First-principles data

1. Mo2Si2N5 [R3m]: r²SCAN V/N 10.5 Å³ per atom
2. KSnSb [P63mc]: HSEsol V/N 35.6 Å³ per atom; vs observed: volume = 35.89 Å³/atom (diffraction)
3. K2CrCl4 [Cmce]: r2SCAN+rVV10 V/N 26.6 Å³ per atom
4. Mg7Ag [C2/m]: r²SCAN V/N 21.2 Å³ per atom
5. CaGd2N2 [P4/nmm]: r²SCAN V/N 19.4 Å³ per atom
6. Sr2La7Fe2N9 [I4/mmm]: r²SCAN V/N 18.4 Å³ per atom
7. Cs2NaHoF6 [Fm-3m]: GGA-PBE V/N 19.4 Å³ per atom
8. HoAu3 [P21/m]: GGA-PBE V/N 20.0 Å³ per atom; vs observed: HoAu3 (Pmmn): volume = 19.13 Å³/atom (diffraction)
9. HfTa2Ir2B2 [Cmmm]: r²SCAN V/N 13.4 Å³ per atom
10. RhSn2 [Cmce]: r²SCAN V/N 20.5 Å³ per atom; vs observed: RhSn2 (I4/mcm): volume = 19.25 Å³/atom (diffraction)
11. FePO4 [C222]: r²SCAN V/N 24.6 Å³ per atom; vs observed: FePO4 (P3121): volume = 13.66 Å³/atom (293 K, diffraction)
12. TaB2 [P63/mmc]: r²SCAN V/N 9.7 Å³ per atom; vs observed: TaB2 (P6/mmm): volume = 8.90 Å³/atom (diffraction)
13. EuB2O3F2 [P21]: r²SCAN V/N 9.9 Å³ per atom
14. HfZrNi2 [Amm2]: r²SCAN V/N 16.3 Å³ per atom
15. CaTlSn2 [P4/mmm]: r²SCAN V/N 27.2 Å³ per atom
16. ZnZrTe [P-3m1]: r2SCAN+rVV10 V/N 24.7 Å³ per atom
17. NaLi2AlF6 [R3]: r2SCAN+rVV10 V/N 9.8 Å³ per atom
18. HfRu3B [P4/mbm]: r²SCAN V/N 13.3 Å³ per atom
19. Gd2SnS5 [Pbam]: r²SCAN V/N 21.2 Å³ per atom; vs observed: volume = 20.85 Å³/atom (293 K, diffraction)
20. Cs3MgH5 [I4/mcm]: GGA-PBE V/N 25.4 Å³ per atom; vs observed: volume = 24.90 Å³/atom (diffraction)
21. antiperovskite Rb3OBr: r2SCAN+rVV10 V/N 31.9 Å³ per atom
22. Rb2SnI [I-42m]: r2SCAN+rVV10 V/N 50.5 Å³ per atom
23. SrGd2Fe2O7 [P42/mnm]: HSE V/N 12.5 Å³ per atom
24. Mg8O7(OH)2 [Cm]: r2SCAN+rVV10 V/N 8.8 Å³ per atom